First-principles data

WCu2 [P6/mmm, hexagonal] by hybrid DFT (HSE06) => V/N 13.0 Å3/atom
Ta2CuAl5 [P4/mmm] by DFT (r2SCAN) => V/N 15.5 Å3/atom
Sc3As2S [Immm, orthorhombic] by hybrid DFT (HSE06) => V/N 19.4 Å3/atom
ordered Cd0.2Zn0.8Te [P3m1, trigonal], (0001) in-plane biaxial strain of -1% by r²SCAN+rVV10 => V/N 28.9 Å3/atom
SrCuGa2Sn [Imm2, orthorhombic] by DFT (PBEsol) => V/N 21.0 Å3/atom
Ba4BiCl5 [Immm] by DFT (PBEsol) => V/N 36.9 Å3/atom
ordered CdSe0.2Te0.8 [R3m, rhombohedral] by DFT (PBEsol) => V/N 32.9 Å3/atom
ScIn3 [Fm-3m, cubic] by hybrid DFT (HSE06) => V/N 24.6 Å3/atom [lab value: ScIn3 (Pm-3m): volume = 22.18 Å³/atom (diffraction)]